DFT results

| formula | symmetry | case | experimental value | method | remark | result |
|---|---|---|---|---|---|---|
| Cd2Mg2S3Se | P3m1, no. 156 | - | - | PBEsol+D3 | - | volume 23.8 Å³ per atom |
| anatase hafnium dioxide | - | +2% uniaxial strain along [001] | - | DFT-PBEsol | - | energy relative to the unstrained cell 2.262 meV/atom; uniaxial stress, positive in tension 2.802 GPa |
| dititanium monoxide | P42/mnm, no. 136 | - | - | DFT-r2SCAN | - | density of states within about 0.2 eV of the Fermi level 0.605 states/eV per atom; Drude plasma energy (mean over directions) 3.964 eV; Drude plasma energy (in the basal plane) 3.986 eV; Drude plasma energy (along c) 3.921 eV; resistivity times mean free path, ρλ (mean over directions) 11.44 10⁻¹⁶ Ω m²; resistivity times mean free path, ρλ (in the basal plane) 11.51 10⁻¹⁶ Ω m² |
| AgAl3IrMo3 | P3m1, no. 156 | - | - | PET-OMAD-S (machine-learned potential) | - | shear modulus (Hill average) 56.69 GPa; Young's modulus (Hill average) 152.3 GPa; elastic constant C11 256.3 GPa; elastic constant C12 123.6 GPa; elastic constant C13 106.1 GPa; elastic constant C33 273.7 GPa |
| Lu2NiRh | P4/mmm, no. 123 | - | - | PET-OMat-S (machine-learned potential) | without LO-TO splitting | highest zone-center phonon frequency 154 cm⁻¹ |
| CHfN2Ti3 | Imm2, no. 44 | - | - | HSE03+SOC | - | computed band gap 0.00 eV |
| BaPb2Te3 | P-3m1, no. 164 | - | - | AM05 | - | mean electron effective mass 0.18 electron masses |
| LiRbS2Zn | C2/c, no. 15 | +3% biaxial strain in the (100) plane | - | r2SCAN+D4 | - | mean electronic relative permittivity 3.998; long-wavelength refractive index (mean over directions) 2.000 |
| Ga4MgP4S | R3m, no. 160 | - | - | DFT-PBEsol | doubtful | mean electronic relative permittivity 9.218; long-wavelength refractive index (mean over directions) 3.036 |
| AgCaCuY | F-43m, no. 216 | - | - | DFT-HSE06 | - | bulk modulus 51 GPa |
| MgGa2Se4 | Fd-3m | on the lattice of MgSc2Se4 | unstrained MgGa2Se4 (defect chalcopyrite-like, tetragonal, I-4): band gap 2.96 eV (powder, 300 K, UV-Vis-NIR diffuse reflectance) | GW (G₀W₀@r2SCAN) | - | computed smallest direct gap 1.345 eV |
| Nb5W | C2/m, no. 12 | - | - | DFT-HSE06 | - | formation energy -0.01 eV per atom |
| As2PtTi6 | P-62m, no. 189 | - | - | DFT-HSE06 | - | formation energy -0.88 eV per atom |
| B3GaN4 | P3m1, no. 156 | - | - | DFT-HSE06 | doubtful: it includes the strain energy of another functional's geometry | formation energy -0.78 eV per atom |
| KMg4Sb3 | R-3m, no. 166 | - | - | DFT-r2SCAN | - | volume 30.5 Å³ per atom |
| As3H4SbSr4 | Cm, no. 8 | - | - | ωB97X | - | computed band gap 5.19 eV |
| Ta2NbMo2Rh | I4/mmm | - | - | DFT-r2SCAN | - | density 12.62 g/cm³; mean distance to the nearest neighbour 2.750 Å; lattice constant a 4.551 Å; lattice constant c 19.05 Å; mean distance from Ta to its 14 nearest neighbours 2.962 Å; mean distance from Nb to its 14 nearest neighbours 2.953 Å |
| CrO2Sn | P63/mmc, no. 194 | - | - | DFT-PBEsol | - | net magnetic moment 0.73 μB per atom |
| Ag2Zn2AlGaS6 | P1 | - | - | DFT-PBEsol | doubtful | static dielectric constant 9.3 |
| CGeSi6Sn4 | C2, no. 5 | +2.4% biaxial strain in the (001) plane, other dimensions held | - | TPSS | - | density of states within about 0.4 eV of the Fermi level 0.146 states/eV per atom |
| Cs2Ca2SbBi | P4mm | - | - | DFT-PBEsol | - | static dielectric constant 11.5 |
| TaNiAl2 | P4/mmm | - | - | DFT-HSE06 | - | elastic Debye temperature 444.9 K |
| NbRuTaW | P4mm, no. 99 | - | - | DFT-HSE06 | - | formation energy -0.35 eV per atom |
| SiGe | P-3m1 | - | - | WC | - | volume 21.4 Å³ per atom |